Calculated properties

With DFT (PBEsol), we obtain for InCuC2O6 (space group R-3) (at 3 GPa) a cell length a of 4.765 Å, a c-axis lattice parameter of 15.29 Å, a mass per unit volume of 4.944 g/cc, a mean distance to the closest neighbouring atom of 1.470 Å, a shortest C–neighbor distance in the first coordination shell of 1.296 Å and a longest C–neighbour distance in the first coordination sphere of 1.296 Å.

With DFT (LDA), we obtain for B1 GeC (ε_biax = -1.5% in the (001) plane) a volume per atom of 10 Å^3/atom.

With DFT (LDA), we obtain for SiTiN2F2 (space group Cmmm) a volume per atom of 10 Å^3/atom.

With DFT (r2SCAN), we obtain for Zn2GaIn3O8 (space group R-3m) (-2.4% biaxial strain in the (0001) plane) an ε⊥ (normal to the (0001) plane) of 1.901 %.

Calculations on Hf4ZrCN4 (space group R3m) (+2% biaxial strain in the (0001) plane, other dimensions held) with PET-MAD-S 1.6 (machine-learned potential) yield an E_strained − E_unstrained of 14.64 meV atom⁻¹ and a mean in-plane stress σ∥ (positive = tensile) of 9.469 GPa.

With SevenNet-0 (machine-learned potential), we obtain for La2MoFeSn2 (space group P-4m2) a formation energy of -0.3 eV per atom.

With DFT (r2SCAN), we obtain for PbTiO3 (space group P4mm) (+3.6% biaxial strain in the (001) plane) an E_strained − E_unstrained of 15.42 meV atom⁻¹ and a mean in-plane stress σ∥ (positive = tensile) of 6.426 GPa.

Calculations on GaAlPSb (space group P3m1) (+3.38% shear strain between [1-100] and [0001]) with DFT (PBEsol) (remark: without LO-TO splitting) yield a highest-frequency Γ mode without LO–TO splitting of 416 cm⁻¹.

Calculations on MnNaO2 (space group C2/m) (at the lattice parameters of NaNiO2) with DFT (PBE) yield a mean distance to the closest neighbouring atom of 2.023 Å and an average of the 4 shortest interatomic distances from the Mn site of 1.931 Å.

Calculations on BaNi2PAs (space group P4mm) with MACE-MPA-0 (machine-learned potential) yield a volume per atom of 19 Å^3/atom.

Calculations on SnY2CaS6 (space group P-6m2) with PET-OMat-S (machine-learned potential) (remark: without LO-TO splitting) yield a highest-frequency Γ mode without LO–TO splitting of 349 cm⁻¹.

With DFT (r2SCAN), we obtain for NiCoMn (space group P3m1) a density of electronic states g(E) within roughly 0.2 eV on either side of the Fermi level of 1.073 states/eV per atom, an average Fermi velocity of 2.302 10⁵ m/s, a spin polarisation in the vicinity of the Fermi level of -50.03 % and a maximum atom-resolved spin moment of 2.893 Bohr magnetons.

Calculations on B4 MgO (at the lattice parameters of ZnO) with DFT (PBE) yield a lowest ω_opt(Γ) (< 0 if imaginary) of 187.0 cm⁻¹.

Calculations on VNb4N5 (space group I4/mmm) (ε_biax = +3% in the (100) plane) with hybrid DFT (HSE06) yield a calculated energy band gap of 0.0 eV.

With HSE06@PBE, we obtain for Ga7InP8 (space group P3m1) (ε_biax = +2% in the (0001) plane) a calculated smallest direct gap of 1.468 eV.

With r2SCAN+D3(BJ), we obtain for Sb4SeTe5 (space group Cm) a volume per atom of 32 Å^3/atom.

With WC, we obtain for FeAs2 (space group Pnnm) a volume per atom of 15 Å^3/atom. Experimentally, FeAs2 (Pnnm) has a volume of 15.24 Å³/atom (diffraction).

Calculations on AgSbSeTe (space group P3m1) with SevenNet-l3i5 (machine-learned potential) yield a lowest ω_opt(Γ) (< 0 if imaginary) of 38.62 cm⁻¹.

With DFT (PBE), we obtain for Mo4Se3Te5 (space group P3m1) (remark: doubtful: it includes the strain energy of another functional's geometry) a formation energy of -0.4 eV per atom.

With WC, we obtain for Ag4CuPdIn2 (space group Pmm2) (remark: doubtful: it includes the strain energy of another functional's geometry) a formation energy of -0.1 eV per atom.

Calculations on Au9Pd13Eu4 (space group P-6m2) with PBE+U yield a maximum atom-resolved spin moment of 6.720 Bohr magnetons.

Calculations on TiNbSnSrO6 (space group F-43m) with DFT (r2SCAN) yield a density of electronic states g(E) within roughly 0.2 eV on either side of the Fermi level of 0.260 states/eV per atom.

With DFT (PBEsol), we obtain for V2GaAlSe8 (space group C2) (ε_biax = -0.75% in the (001) plane) a longest Se–neighbour distance in the first coordination sphere of 2.426 Å and an ε⊥ (normal to the (001) plane) of 0.504 %.

Calculations on TaGaC2 (space group P6_3mc) with PET-OMAD-S (machine-learned potential) yield an arithmetic mean of the Voigt and Reuss shear moduli of 59.50 GPa, a Hill-averaged Young's modulus of 159.4 GPa, a C11 of 279.4 GPa, a C12 of 143.5 GPa, a C13 of 99.38 GPa and a C33 of 252.3 GPa.

Calculations on HgZnRb4Cl8 (space group Pm) with DFT (PBEsol) yield a volume per atom of 32 Å^3/atom.

Calculations on Y2La4O9 (space group C2/m) (ε_biax = -0.75% in the (100) plane) with DFT (r2SCAN) yield an electron effective mass of 1.24 m_e.

With DFT (r2SCAN), we obtain for lepidocrocite (HFeO2) (space group Cmcm) (at 2.5 GPa) (remark: not the ground state) a cell length a of 3.029 Å, a c-axis lattice parameter of 3.904 Å, a shortest Fe–neighbor distance in the first coordination shell of 1.984 Å and a longest Fe–neighbour distance in the first coordination sphere of 2.081 Å. As measured, HFeO2 (Cmcm) has a = 3.08, b = 12.5, c = 3.87 Å (295 K, on the paper's own axes).

Calculations on VTi2CN2 (space group P-3m1) with DFT (PBEsol) (remark: doubtful) yield a density of electronic states g(E) within roughly 0.2 eV on either side of the Fermi level of 0.468 states/eV per atom.

Calculations on AlGaSeS (space group P3m1) with PBE+D3(BJ) yield a hole conductivity effective mass (directional harmonic mean) of 0.413 m_e, an arithmetic mean of the Voigt and Reuss shear moduli of 20.15 GPa, a Hill-averaged Young's modulus of 50.26 GPa, a C11 of 101.6 GPa and a C12 of 26.86 GPa.

With hybrid DFT (HSE06), we obtain for VMg4N4 (space group P-43m) (remark: doubtful: the run may have ended in a false, metastable or unconverged electronic or spin state) a calculated energy band gap of 0.0 eV.

Calculations on RbGe2AsBr2 (space group P-6m2) with PET-OMat-S (machine-learned potential) yield an arithmetic mean of the Voigt and Reuss shear moduli of 13.25 GPa, a Hill-averaged Young's modulus of 34.66 GPa, a C11 of 41.24 GPa, a C12 of 22.45 GPa, a C13 of 20.07 GPa and a C33 of 67.86 GPa.

With DFT (PBE), we obtain for Hf5Si3 (space group P6_3/mcm) (remark: doubtful: the average over energy may be far from the value at the Fermi level itself, and can even change the other way) a density of electronic states g(E) within roughly 0.4 eV on either side of the Fermi level of 0.477 states/eV per atom.